Formula & Symmetry & Case & measured & Theory & Remark & Result \\
\hline
trigonal GaAl$_{5}$Sb$_{6}$ & P31m & - & - & PBE+D3 & doubtful: it includes the strain energy of another functional's geometry & formation energy -0.16 eV per atom \\
ZrPt & Pm-3m & - & a = 3.31 Å (diffraction) & PBEsol & - & density 13.06 g/cm³; mean distance to the nearest neighbour 2.870 Å; lattice constant a 3.314 Å; mean distance from the Zr site to its 8 nearest neighbours 2.870 Å \\
Sr2MgWO6 & I4/m & +2% biaxial strain in the (001) plane & - & r2SCAN & - & volume 12.7 Å³ per atom \\
PbCdO$_{2}$ & - & sheet, +1% biaxial strain in its plane & - & MS2 & - & mean electron effective mass 0.64 electron masses \\
L12 Cu$_{3}$Au & - & +1% uniaxial strain along [001] & - & CHGNet 0.3.0 (machine-learned potential) & without LO-TO splitting & highest zone-center phonon frequency 180 cm⁻¹ \\
rhombohedral AlScO$_{3}$ & R3 & -1% biaxial strain in the (0001) plane & - & rigid-ion Morse (force field) & - & energy relative to the unstrained cell 2.891 meV/atom; mean in-plane stress, positive in tension -4.630 GPa \\
orthorhombic Ga$_{2}$AlPAs$_{2}$ & Imm2 & - & - & PBE & - & volume 22.7 Å³ per atom \\
rhombohedral ZnMg$_{3}$Si$_{2}$O$_{8}$ & R$\bar{3}$m & - & - & PBE & - & lattice constant a 5.803 Å; lattice constant c 14.04 Å; density 3.924 g/cm³; mean distance to the nearest neighbour 1.797 Å; shortest distance from Si to its first shell of neighbours 1.678 Å; longest distance from Si to its first shell of neighbours 1.680 Å \\
monoclinic ZrHfO$_{4}$ & Pc & at 1.5 GPa & - & PBE & - & lattice constant a 5.159 Å; lattice constant b 5.221 Å; lattice constant c 5.344 Å; density 7.808 g/cm³; mean distance to the nearest neighbour 2.087 Å; shortest distance from Hf to its first shell of neighbours 2.054 Å \\
trigonal ReSeTe & P$\bar{3}$m1 & - & - & rVV10 & without LO-TO splitting & highest zone-center phonon frequency 232 cm⁻¹ \\
trigonal ZnCdMg$_{2}$O$_{4}$ & P3m1 & - & - & LDA & - & volume 12.7 Å³ per atom \\
monoclinic Cu$_{4}$CdMgSi$_{2}$Se$_{8}$ & Pm & - & - & PBE & - & volume 23.5 Å³ per atom \\
monoclinic NiCdCl$_{4}$ & C2/m & +2.4% uniaxial strain along [010] & - & LDA & - & volume 20.3 Å³ per atom \\
VW$_{2}$S$_{5}$Se & - & sheet & - & LDA & - & theoretical band gap 0.00 eV \\
trigonal Al$_{6}$Cu$_{2}$Co & P$\bar{3}$m1 & - & - & PBEsol & - & volume 15.5 Å³ per atom \\
tetragonal Fe & I4/mmm & - & Fe (Im-3m): volume = 11.78 Å³/atom (298 K, diffraction) & r2SCAN & - & volume 11.4 Å³ per atom \\
Y2ScGaN4 & R-3m & - & - & MACE-MPA-0 (machine-learned potential) & - & elastic constant C44 82.52 GPa \\
tetragonal ReWO$_{6}$ & P4/mmm & -0.75% biaxial strain in the (001) plane & - & PBE & - & strain normal to the (001) plane 0.113 % \\
B2 RhAl & Pm-3m & - & - & PBE & - & volume 13.6 Å³ per atom \\
trigonal AlYN$_{2}$ & P3m1 & - & - & MACE-MPA-0 (machine-learned potential) & without LO-TO splitting & highest zone-center phonon frequency 723 cm⁻¹ \\
monoclinic Sn$_{2}$SSe$_{3}$ & C2/m & +2% biaxial strain in the (100) plane & - & PBE+D3(BJ) & - & lattice constant a 24.22 Å; lattice constant b 3.877 Å; lattice constant c 6.705 Å; density 5.556 g/cm³; mean distance to the nearest neighbour 2.698 Å; shortest distance from Se to its first shell of neighbours 2.734 Å \\
wurtzite CuH & - & +1% biaxial strain in the (10-10) plane & unstrained CuH (P63mc): volume = 8.36 Å³/atom (diffraction) & CHGNet 0.3.0 (machine-learned potential) & - & volume 8.1 Å³ per atom \\
hexagonal In$_{2}$SeS & P$\bar{6}$m2 & - & - & PBE+D3 & - & lowest optical phonon at the zone centre (negative if imaginary) 22.43 cm⁻¹ \\
orthorhombic HgCdTe$_{2}$ & Pmn2$_{1}$ & - & - & Stillinger-Weber (force field) & - & bulk modulus 42 GPa \\